DFT results

Formula, Symmetry, observed, Theory, Mean atomic volume [Å³/atom]
CaGd₂O₄, "Pnma, no. 62", -, r2SCAN, 14.2
Tl2SnAs2Se6, P-3, -, vdW-DF3-opt2, 28.5
Zr₁₀MnBi₅, "I422, no. 97", -, r2SCAN, 22.9
ScGeSe, "R3̄m, no. 166", -, r²SCAN+rVV10, 23.4
half-Heusler HoNiBi, -, -, r²SCANh, 21.8
Tl3AsO4, P63, -, r2SCAN, 21.5
ZnAlON, Pca21, -, r2SCAN, 11.0
Mg2BN2Br, C2/c, -, r2SCAN, 15.4
Sc₂SbI₂, "R3̄m, no. 166", -, r²SCAN+rVV10, 30.3
PbZn₁₅Si₈O₃₂, "P1, no. 1", -, r²SCANh, 12.7
Bi2WO6, Pca21, volume 13.55 Å³/atom (diffraction), r2SCAN, 13.9
CaPb3, Pm-3m, volume 29.25 Å³/atom (diffraction), r2SCAN, 29.7
β-Gd₂B₄O₉, -, -, r2SCAN, 9.5
CrCoP, Pnma, -, r2SCAN, 11.5
Ho₂Ni₂In, "Cmmm, no. 65", -, r²SCAN+rVV10, 19.5
Ti₆In₂O, "C2/m, no. 12", -, r2SCAN, 16.3
Ag4In, Pnma, -, r2SCAN, 18.1
ThSiTe, "I4/mmm, no. 139", -, r2SCAN, 26.9
Ca₁₀Pb₃Bi₃, "P6̄2m, no. 189", -, r²SCAN+rVV10, 32.6
Ta₂Cr₂C₃, "R3̄m, no. 166", -, PBEsol, 10.6
Ca₃Al₂O₆, "R3c, no. 161", Ca3Al2O6 (Pm-3m): volume 13.43 Å³/atom (diffraction), r2SCAN, 13.5
Ho₂TaPt₉, "P4/mmm, no. 123", -, r2SCAN, 16.5
TiSn4O10, P42/mnm, -, r2SCAN, 11.8
ZrSn(BO₃)₂, "R3̄, no. 148", -, HSE06, 12.2
CaPd2Au4, I4/mmm, -, r2SCAN, 18.5
CaBi₂O₆, "P3̄1m, no. 162", -, HSE06, 14.7
AgMnO₄, "P2₁/c, no. 14", volume 13.95 Å³/atom (diffraction), r2SCAN, 13.5
BiInS, "C2/m, no. 12", -, r²SCAN+rVV10, 29.9
Ag₁₆Cu₈PtP₇Se₃₂, "P1, no. 1", -, r2SCAN, 22.9
CaAg₃In₂, "P6/mmm, no. 191", -, r2SCAN, 22.5
xenotime-type DyAsO₄, -, volume 13.10 Å³/atom (diffraction), r²SCAN+rVV10, 12.9
ordered CaTe₀.₇₅S₀.₂₅, "P4̄3m, no. 215", -, r²SCAN+rVV10, 39.9